Simulation summary

zinc-blende mercuric telluride
functional: PET-OMat-S+D3(BJ) (machine-learned potential)
volume per atom: 35.2 A^3/atom
lab value: volume 34.01 Å³/atom (diffraction)

Pb1 Sb2 Te4 (R$\bar{3}$m, No. 166)
functional: rev-vdW-DF2
volume per atom: 33.2 A^3/atom

Pt1 Si4 (P4/nbm, No. 125)
functional: PBE
volume per atom: 15.3 A^3/atom

Ca$_{2}$PbO$_{4}$ (calcium orthoplumbate) (Pbam, No. 55)
functional: MACE-MPA-0 (machine-learned potential)
volume per atom: 14.3 A^3/atom
lab value: volume 13.73 Å³/atom (diffraction)

KAgAlF5 (Pmmm)
functional: PET-MAD-S 1.6+D3(BJ) (machine-learned potential)
volume per atom: 14.6 A^3/atom

diamond (carbon)
functional: PBEsol
volume per atom: 5.6 A^3/atom
lab value: volume 5.67 Å³/atom (293 K, diffraction)

ordered Sc$_{0.25}$In$_{0.5}$Al$_{0.25}$N (Cm, No. 8)
functional: r²SCAN
volume per atom: 13.9 A^3/atom

FeCl2 (P42/mnm)
functional: PBE
remark: not the ground state
volume per atom: 21.1 A^3/atom
lab value: FeCl2 (R-3m): volume 21.91 Å³/atom (diffraction)